DFT results

Compound & Symmetry & Case & Method & V/N [Å³/atom] & experiment \\
\hline
cubic ZrN & - & - & CHGNet 0.3.0 (machine-learned potential) & 12 & volume 11.99 Å³/atom (diffraction) \\
cubic Li3Sb & - & at 4.5 GPa & PET-OMAD-S (machine-learned potential) & 15 & Li3Sb (Fm-3m) at ambient pressure: volume 17.75 Å³/atom (diffraction) \\
rock salt ScS & - & at 4 GPa & PW91 & 17 & ScS (Fm-3m) at ambient pressure: volume 17.23 Å³/atom (diffraction) \\
TaW2 & P-3m1 & - & r²SCAN & 16 & - \\
ordered W0.5Mo0.5N & Imm2 & - & PET-MAD-S 1.6 (machine-learned potential) & 10 & - \\
CdSe & P63/mmc & - & GGA-PBEsol & 23 & CdSe (P63mc): volume 28.05 Å³/atom (diffraction) \\
NaNCO & R3m & +1% biaxial strain in the (0001) plane & r²SCAN & 14 & unstrained NaNCO (R3m): volume 13.93 Å³/atom (diffraction) \\
wurtzite MgTe & P6_3mc & - & GGA-PBEsol & 33 & volume 32.42 Å³/atom (diffraction) \\
zinc-blende GaAs & F-43m & +1.5% biaxial strain in the (111) plane & PET-OMat-S (machine-learned potential) & 24 & unstrained GaAs (F-43m): volume 22.59 Å³/atom (diffraction) \\
Co2YB2 & I4/mmm & - & GGA-PBEsol & 11 & volume 11.84 Å³/atom (diffraction) \\
cubic diamond (C) & - & +1% biaxial strain in the (001) plane & GGA-PBEsol & 6 & unstrained C (Fd-3m): volume 5.67 Å³/atom (293 K, diffraction) \\
Ruddlesden-Popper Sr2TiO4 & I4/mmm & at 4 GPa & rigid-ion Morse (force field) & 13 & Sr2TiO4 (I4/mmm) at ambient pressure: volume 13.58 Å³/atom (diffraction) \\
CdCl2 & Pnnm & - & PET-OMAD-S (machine-learned potential) & 24 & CdCl2 (R-3m): volume 24.94 Å³/atom (diffraction) \\
marcasite-type OsSb2 & - & - & GGA-PBEsol & 21 & volume 20.95 Å³/atom (diffraction) \\
IrAl2Nb & P4/mmm & - & r²SCAN & 15 & - \\
AlB2N3 & I-4m2 & +0.5% biaxial strain in the (100) plane & GGA-PBEsol & 7 & - \\
ordered Mg0.5Cd0.5Se & R-3m & - & GGA-PBEsol & 21 & - \\
Cu3Pt & Pm-3m & +0.75% biaxial strain in the (111) plane & r²SCAN & 13 & - \\
ordered ZnS0.5Te0.5 & P-4m2 & - & MACE-MPA-0 (machine-learned potential) & 25 & - \\
Ge2SiC & P-4m2 & +1.5% biaxial strain in the (001) plane & GGA-PBE & 17 & - \\
anatase TiO2 & - & - & GFN1-xTB (tight binding) & 10 & volume 11.35 Å³/atom (298 K, diffraction) \\
NaSbF6 & Fm-3m & - & LDA & 17 & volume 17.13 Å³/atom (diffraction) \\
BN & P-6m2 & -3% biaxial strain in the (0001) plane & rev-vdW-DF2 & 8 & unstrained BN (F-43m): volume 5.91 Å³/atom (diffraction) \\
MoWTaP3 & P3m1 & - & GGA-PBEsol & 15 & - \\